Calculated properties

formula; space group; case; method; volume [Å³/atom]; expt.
Bi2O8Se2; P-1, no. 2; -; HSE06+D3; 15; -
Nb4HSe8; P6_3/mmc, no. 194; -; r2SCAN+rVV10; 21; -
Rb2SrTaO3N; Pc; -; r2SCAN+rVV10; 17; -
Rb2ZnSiH6; P63mc; -; r²SCAN; 21; -
ordered In0.2Al0.8N; I-4, no. 82; -; HSE; 11; -
Y2Zr3CN4; R3m; -; r²SCAN; 13; -
Ni9Al8Si8 (nickel aluminum silicide); F-43m, no. 216; -; r²SCAN; 13; -
La2NS; R-3m, no. 166; -; GGA-PBEsol; 21; -
Cr-Mn compound CrMn; Pm-3m, no. 221; -; r²SCAN; 14; -
U16Zr16C31 (uranium zirconium carbide); R3m, no. 160; spin-restricted; r²SCAN; 14; -
Cr2CN; P-6m2, no. 187; -; r²SCAN; 8; -
ordered Cd0.25Zn0.75S; P-43m, no. 215; -; r2SCAN+rVV10; 21; -
Na-Pt-Bi compound Na4Pt3Bi2; P-62m, no. 189; -; r²SCAN; 23; -
Ba7Ta6O21 (barium tantalum oxide); C2/m, no. 12; -; r²SCAN; 16; -
B3S4Br; P3_121, no. 152; -; r²SCAN; 30; -
InGa3N4; Pmn21; -; r²SCAN; 12; -
ZnNa2SiO4; Pc, no. 7; -; r2SCAN+rVV10; 12; volume = 12.51 Å³/atom (diffraction)
TiMoSb (titanium molybdenum antimonide); I4/mmm, no. 139; -; r²SCAN; 19; -
Pa-Ta compound PaTa2; I4/mmm, no. 139; -; r²SCAN; 20; -
Na-Sc-Mg-Hf compound NaScMg2Hf2; P-6m2, no. 187; -; r2SCAN+rVV10; 24; -
MgWN2 (magnesium tungsten nitride); P6_3/mmc, no. 194; -; r²SCAN; 10; -
Ti8MoC6Sb2; Pc; -; r²SCAN; 14; -
Ga2V4O9 (gallium vanadium oxide); P-3c1, no. 165; -; HSE; 10; -
ThSn2O4 (thorium tin oxide); I4/mmm, no. 139; -; r2SCAN+rVV10; 16; -